## BeCdGe₂P₄ in I4̄
r²SCAN results
atomic volume: 19.9 A^3/atom

## alpha-arsenic telluride in C2/m, uniaxially strained by -4.5% along [001]
r2SCAN+D3(BJ) results
remark: without LO-TO splitting
highest-frequency Γ mode without LO–TO splitting: 203 1/cm
observed: unstrained As2Te3 (alpha, monoclinic, C2/m): highest zone-centre phonon 200 cm⁻¹ (powder, 300 K, Raman spectroscopy)

## CuSc₂O in R3m, -1.5% (0001) biaxial strain
r2SCAN+rVV10 results
density of states N(E) averaged over approximately E_F ± 0.2 eV: 0.686 states/eV per atom
Fermi velocity averaged over the Fermi surface: 2.342 10⁵ m/s
strain-induced change in total energy: 4.468 meV/atom
avg. in-plane stress (+ = tension): -3.413 GPa

## AlGa2 in Fd-3m
HSE06 results
remark: doubtful: it includes the strain energy of another functional's geometry
ΔH_f: 0.21 eV atom⁻¹

## CsAgSe in P6₃/mmc
r²SCAN results
atomic volume: 32.6 A^3/atom

## Ni₂CuAl₅ in Pm
optB88-vdW results
remark: doubtful: it includes the strain energy of another functional's geometry
ΔH_f: -0.31 eV atom⁻¹

## K₃RbGe₂As₄ in Cm, +2% strain along the [100] axis, no transverse cell relaxation
r²SCAN results
average nearest-neighbour interatomic distance: 2.872 Å
minimum distance from Rb to its nearest neighbors: 3.530 Å
d_max from Rb to its first coordination shell: 3.649 Å

## TlInBr₃ in R3
PBEsol results
Debye temperature from elastic constants: 93.00 K

## CaIrGa3 in I4mm, on the lattice of CaIrSn3
SG4 results
remark: doubtful: a control may not isolate what it is meant to, or may not be quite as described
density of states N(E) averaged over approximately E_F ± 0.2 eV: 0.642 states/eV per atom

## B1 scandium monoselenide
MACE-MPA-0 (machine-learned potential) results
atomic volume: 20.3 A^3/atom
observed: volume 20.09 Å³/atom (diffraction)

## Nb₇Ta in I4/mmm
r²SCAN results
computed band gap: 0.00 eV

## AgInGeSe₄ in I4̄, uniaxially strained by +0.5% along [001]
r²SCAN results
computed band gap: 1.35 eV
observed: unstrained AgInGeSe4 (tetragonal): band gap 1.58 eV

## Ti₂TaMo₃ in P2/m
SevenNet-0 (machine-learned potential) results
atomic volume: 16.4 A^3/atom

## KAlSbH in R3m
PET-OMat-S (machine-learned potential) results
Hill shear modulus: 12.38 GPa
polycrystalline Young's modulus (Hill): 31.76 GPa
c11: 58.67 GPa
c12: 21.49 GPa
c13: 7.68 GPa
c33: 37.59 GPa

## Ca₂ScTaO₆ in I4/m
PBEsol results
computed band gap: 3.63 eV

## GaPSe₄ in P4̄2c, at a pressure of 1.5 GPa
LDA results
computed direct gap E_g,dir: 1.345 eV

## Zr₂Zn₂Sn in Cmmm
vdW-DF3-opt1 results
density of states N(E) averaged over approximately E_F ± 0.2 eV: 0.458 states/eV per atom

## La₂Pb₂SO₃Cl₂ in Pm
SevenNet-0+D3(BJ) (machine-learned potential) results
remark: doubtful: the cell and its end members may not have kept one structure
energy of mixing ΔE_mix (reference states: LaPbO₂Cl and LaPbS₂Cl, both in space group P21/m): 73.52 meV/atom

## lithium cyanide (LiCN) in R3m
PET-OMat-S (machine-learned potential) results
ΔH_f: -0.33 eV atom⁻¹
observed: LiCN (Pnma): formation enthalpy -121 kJ/mol, or -0.418 eV/atom

## zincblende magnesium selenide, at a pressure of 1.5 GPa
LDA results
bulk modulus K: 57 GPa
observed: MgSe (Fm-3m): bulk modulus 62.8 GPa (powder, energy-dispersive X-ray diffraction under pressure)

## CSe in P2₁3
r2SCAN+rVV10 results
computed band gap: 2.18 eV

## Na₂In₂OSe₃ in C2
HLE16 results
mean electronic dielectric constant ε_∞: 4.005
n_avg (long-wavelength limit, mean over directions): 2.001

## tetragonal barium peroxide in I4/mmm, uniaxially strained by +1.5% along [110]
r²SCAN results
atomic volume: 16.7 A^3/atom
observed: unstrained BaO2 (I4/mmm): volume 16.52 Å³/atom (diffraction)

## MgHg₄SSeTe₃ in Cm
HISS results
effective mass of electrons: 0.07 m_e